Simulation summary

- PoSe2 [R-3m]: rev-vdW-DF2 theoretical band gap 0.20 eV
- Nb-W-Pt-Al compound NbW2Pt2Al4 [C222], under 2 GPa pressure: LDA theoretical band gap 0.00 eV
- PdIn2F5 (palladium indium fluoride) [P4/mmm], (001)-plane biaxial strain: +2%, cell clamped out of plane: PBEsol+DMFT theoretical band gap 0.00 eV
- Cd6S2SeTe3 [Cm], +1% biaxial strain in the (001) plane: HSE06 theoretical band gap 1.28 eV
- VTaGe [I4/mmm]: HSE06 theoretical band gap 0.00 eV
- Al3PAsSb [P3m1], using the Ga3PAsSb cell parameters: GGA-PBEsol theoretical band gap 0.26 eV
- BeAsP [Pna21]: HSE06 theoretical band gap 2.02 eV
- La3Ta2N5O2 [I4/mmm]: r²SCAN theoretical band gap 0.82 eV
- ZrTiO4 [P2/c]: r²SCAN theoretical band gap 3.47 eV [measured: ZrTiO4 (alloy, Pbcn): band gap 3.65 eV (diffuse reflectance at room temperature)]
- Cu4BeZnGe2Se6Te2 [Pm], under biaxial strain of +0.8% in the (001) plane: HSE06 theoretical band gap 0.46 eV
- La2Ir4GeSi3 [P-4m2]: GGA-PBEsol theoretical band gap 0.00 eV
- ZrSnPtS6 (zirconium tin platinum sulfide) [P3m1], (0001)-plane biaxial strain: +1%, cell clamped out of plane: ωB97X theoretical band gap 5.85 eV